DFT results

Au (space group Fm-3m), +1.5% biaxial strain in the (001) plane
functional: r2SCAN
density of states within about 0.2 eV of the Fermi energy: 0.273 states/eV per atom
Fermi-surface average of v_F: 14.25 10⁵ m/s

tetragonal TaVSe₅ (space group I4mm), at 1 GPa
functional: LDA
density of states within about 0.2 eV of the Fermi energy: 0.649 states/eV per atom

TiWS₂Se₂, two-dimensional (2D) nanosheet
functional: rSCAN
density of states within about 0.2 eV of the Fermi energy: 0.537 states/eV per atom

B2 RuAl (space group Pm-3m), +2.4% biaxial strain in the (001) plane
functional: LDA
density of states within about 0.2 eV of the Fermi energy: 0.762 states/eV per atom
Fermi-surface average of v_F: 5.695 10⁵ m/s
strain energy per atom: 16.38 meV atom⁻¹
average in-plane normal stress (+ tensile, − compressive): 8.274 GPa

cubic Mn₃SnC (space group Pm-3m), -2% biaxial strain in the (001) plane
functional: PBEsol
density of states within about 0.2 eV of the Fermi energy: 0.757 states/eV per atom
spin polarization ratio near the Fermi energy: -37.87 %
highest spin moment of any atom: 1.098 μB
measured: unstrained Mn3SnC (cubic antiperovskite, Pm-3m): ordered moment = 2.5 μB (for Mn, 6 K, neutron powder diffraction)

TiPdGe (space group P-62m)
functional: PBE
density of states within about 0.2 eV of the Fermi energy: 0.486 states/eV per atom

tetragonal Pb₂RuNbO₆ (space group P4/mmm)
functional: PBEsol
density of states within about 0.2 eV of the Fermi energy: 0.308 states/eV per atom
spin polarization ratio near the Fermi energy: -37.93 %
highest spin moment of any atom: 0.773 μB

trigonal Li₃Ag₃PAs (space group P3m1)
functional: RPBE
density of states within about 0.2 eV of the Fermi energy: 0.041 states/eV per atom

trigonal MnFe₂ (space group P-3m1)
functional: LDA
density of states within about 0.2 eV of the Fermi energy: 1.580 states/eV per atom
Fermi-surface average of v_F: 3.060 10⁵ m/s
Hill shear modulus: 178.4 GPa
E_Hill: 455.6 GPa
C11: 622.1 GPa
C12: 224.4 GPa

LuNbS4 (space group I-4m2)
functional: PBE
density of states within about 0.2 eV of the Fermi energy: 0.135 states/eV per atom

Cu2Sb2Se5, sheet, +2% biaxial strain in its plane
functional: LDA
density of states within about 0.2 eV of the Fermi energy: 0.676 states/eV per atom

hexagonal TiN (space group P6₃/mmc), on the lattice of ZrN
functional: LDA
density of states within about 0.2 eV of the Fermi energy: 0.478 states/eV per atom

monoclinic Li₄NiPdAs₄ (space group C2/m)
functional: WC
density of states within about 0.2 eV of the Fermi energy: 0.195 states/eV per atom

Fe2PtPd (space group Pmmm)
functional: PW91
density of states within about 0.2 eV of the Fermi energy: 0.639 states/eV per atom
Fermi-surface average of v_F: 4.515 10⁵ m/s
spin polarization ratio near the Fermi energy: -50.58 %
highest spin moment of any atom: 2.939 μB

tetragonal CuS (space group P4₂/mmc)
functional: r2SCAN
density of states within about 0.2 eV of the Fermi energy: 0.392 states/eV per atom
Fermi-surface average of v_F: 6.242 10⁵ m/s

monoclinic PtPdHg₂ (space group C2/m)
functional: PBE
density of states within about 0.2 eV of the Fermi energy: 0.409 states/eV per atom
Fermi-surface average of v_F: 6.905 10⁵ m/s

trigonal CdGe₂SnTe₅ (space group P3m1), on the lattice of ZnGe2SnTe5
functional: rev-vdW-DF2
density of states within about 0.2 eV of the Fermi energy: 0.572 states/eV per atom

monoclinic Fe₃CoS₂Se₂ (space group Pm), -1% uniaxial strain along [100]
functional: PBEsol
density of states within about 0.2 eV of the Fermi energy: 0.762 states/eV per atom
strain energy per atom: 0.920 meV atom⁻¹
uniaxial stress (+ tensile, − compressive): -2.228 GPa

RuCo2Si6 (space group P-3m1), +2% biaxial strain in the (11-20) plane, other dimensions held
functional: optB88-vdW
density of states within about 0.2 eV of the Fermi energy: 0.383 states/eV per atom

orthorhombic SbB₂N₃ (space group Fmm2), on the lattice of AlB2N3
functional: vdW-DF-cx
density of states within about 0.2 eV of the Fermi energy: 0.276 states/eV per atom

orthorhombic Si₅C₃Ge₂ (space group Imm2), +3% uniaxial strain along [001], other dimensions held
functional: GFN1-xTB (tight binding)
remark: doubtful: it relaxed to a cell whose proportions differ from the given one's by over 8%
density of states within about 0.2 eV of the Fermi energy: 0.061 states/eV per atom
strain energy per atom: 8.135 meV atom⁻¹
uniaxial stress (+ tensile, − compressive): 5.668 GPa

Fe7Ru (space group P-6m2), at 16 GPa
functional: rev-vdW-DF2
density of states within about 0.2 eV of the Fermi energy: 1.098 states/eV per atom

NbBiCl (space group P3m1)
functional: PBE+D3(BJ)
density of states within about 0.2 eV of the Fermi energy: 0.567 states/eV per atom
Fermi-surface average of v_F: 4.246 10⁵ m/s

Si2CGe (space group P-4m2), +1% biaxial strain in the (001) plane
functional: LDA
density of states within about 0.2 eV of the Fermi energy: 0.180 states/eV per atom
strain energy per atom: 1.976 meV atom⁻¹
average in-plane normal stress (+ tensile, − compressive): 2.002 GPa

orthorhombic WRe₂ (space group Fmmm)
functional: LDA
density of states within about 0.2 eV of the Fermi energy: 0.911 states/eV per atom
Fermi-surface average of v_F: 6.755 10⁵ m/s

H2CoO2 (space group P-3m1), +1.6% biaxial strain in the (0001) plane
functional: r2SCAN
remark: doubtful: the average over energy may be far from the value at the Fermi level itself, and can even change the other way
density of states within about 0.2 eV of the Fermi energy: 1.033 states/eV per atom

tetragonal Fe₄Co₃Ni (space group P4/mmm)
functional: LDA
density of states within about 0.2 eV of the Fermi energy: 1.111 states/eV per atom
spin polarization ratio near the Fermi energy: -73.37 %
highest spin moment of any atom: 2.630 μB

tetragonal Fe₂Pt₂Cu₃ (space group I4/mmm)
functional: PBE
density of states within about 0.2 eV of the Fermi energy: 0.578 states/eV per atom
spin polarization ratio near the Fermi energy: -39.92 %
highest spin moment of any atom: 2.846 μB

hexagonal MnBi (space group P6₃/mmc), +1.2% biaxial strain in the (0001) plane
functional: PBEsol
density of states within about 0.2 eV of the Fermi energy: 0.490 states/eV per atom
Fermi-surface average of v_F: 5.446 10⁵ m/s
spin polarization ratio near the Fermi energy: 8.78 %
highest spin moment of any atom: 3.287 μB
average in-plane normal stress (+ tensile, − compressive): 1.413 GPa
measured: MnBi (P63/mmc): ordered moment = 3.9 μB (for Mn, at 5 K, by neutron diffraction, on a single crystal)

tetragonal FePt₂Ni (space group P4/mmm), +3% biaxial strain in the (110) plane, other dimensions held
functional: PBEsol
remark: doubtful
density of states within about 0.2 eV of the Fermi energy: 0.814 states/eV per atom
Fermi-surface average of v_F: 3.309 10⁵ m/s

tetragonal CaMnSe₃ (space group I4/m), +1.5% biaxial strain in the (110) plane, other dimensions held
functional: PBE
remark: not the ground state; doubtful: the cell's symmetry or starting geometry may have kept it from a lower structure
density of states within about 0.2 eV of the Fermi energy: 0.339 states/eV per atom
highest spin moment of any atom: 3.058 μB
strain energy per atom: 3.657 meV atom⁻¹

NbSe₂, two-dimensional (2D) nanosheet, +2% uniaxial strain along a shortest lattice vector
functional: GFN1-xTB (tight binding)
density of states within about 0.2 eV of the Fermi energy: 1.231 states/eV per atom
strain energy per atom: 0.736 meV atom⁻¹
uniaxial stress as force per unit width (positive for tension): 0.489 N/m